Calculated properties

CoZr2Ge2 (C2/m, No. 12), at 5 GPa; r²SCAN; lattice constant a 9.794 Å; lattice constant b 3.923 Å; lattice constant c 9.534 Å; density 7.899 g/cm³; mean distance to the nearest neighbour 2.480 Å; shortest distance from Co to its first shell of neighbours 2.280 Å
PbSnPd4YMg (C2/m, No. 12); r²SCAN; lattice constant a 15.73 Å; lattice constant b 4.684 Å; lattice constant c 8.178 Å; density 9.663 g/cm³; mean distance to the nearest neighbour 2.777 Å; β of the conventional cell 99.55 °
ordered Cd0.25Zn0.75Se0.75Te0.25 (R3m, No. 160); HSE; lattice constant a 8.385 Å; lattice constant c 10.23 Å; density 5.381 g/cm³; mean distance to the nearest neighbour 2.530 Å
YSi2 (P6/mmm); r²SCAN; lattice constant a 4.079 Å; lattice constant c 3.982 Å; density 4.198 g/cm³; mean distance to the nearest neighbour 2.598 Å; shortest distance from Y to its first shell of neighbours 3.084 Å; longest distance from Y to its first shell of neighbours 3.084 Å [observed: a = 3.85, c = 4.14 Å (diffraction), density = 4.265 g/cm³ (hexagonal, X-ray)]